Task: estimate the HSE06 result for melilite-type distrontium zinc disilicate.
Answer: lattice constant a 8.018 Å and lattice constant c 5.181 Å
Experiment gives Sr2ZnSi2O7 (P-421m) a = 7.956, c = 5.136 Å (single crystal, single-crystal X-ray diffraction).